Computed values

compound	space group	case	functional	result	experiment
HfO2: monoclinic HfO2 with 2 N added and 1 O removed, in charge state −2, structure e32e8a	-	-	PBEsol	E − E$_{initial}$ -2.25 eV	-
O$_{6}$Pb$_{3}$Ti	I4mm	-	HSE06	computed E$_{g}$^dir 2.60 eV	-
AsI$_{3}$ (arsenic triiodide)	R$\bar{3}$	(0001)-oriented surface	r²SCAN+rVV10	CBM depth below vacuum (semi-local functional) 3.86 eV; semilocal IP 6.16 eV	-
Ag$_{2}$CdS$_{4}$Sn	Pmn2$_{1}$	-	r2SCAN	ΔH$_{f}$ -0.5 eV atom⁻¹	Ag2CdS4Sn (phase not stated): formation enthalpy -383.3 kJ/mol (298 K)
InIrLu(210) slab	Pnma	-	PET-MAD	MLIP molecular adsorption energy of CH$_{4}$ (MLIP-relaxed structures) -0.36 eV; dissociative adsorption energy of CH$_{4}$ with fragments on neighboring sites, relaxed and evaluated with a machine-learned potential -0.26 eV	-
delafossite copper tantalum nitride	-	-	r²SCAN+rVV10	volume 12 Å³ per atom	volume 12.38 Å³/atom (293 K, diffraction)
BaThO$_{3}$ (barium thorate)	Pnma	-	HSE06	computed E$_{g}$^dir 5.56 eV	-
Al$_{2}$Ni$_{3}$Si	Cmcm	-	r2SCAN	volume 11 Å³ per atom	-
PuRh	Cmcm	-	r2SCAN	ΔH$_{f}$ -0.6 eV atom⁻¹	-
CsPO$_{3}$ (cesium metaphosphate)	Pnma	-	r2SCAN	volume 20 Å³ per atom	-
CoGe$_{2}$Th(131) slab	Cmcm	-	r2SCAN	r2SCAN molecular adsorption energy of CH$_{4}$ -0.24 eV	-
BiCdClO$_{2}$	P2$_{1}$/m	-	r²SCAN+rVV10	m$_{e}$* 0.62 m0	-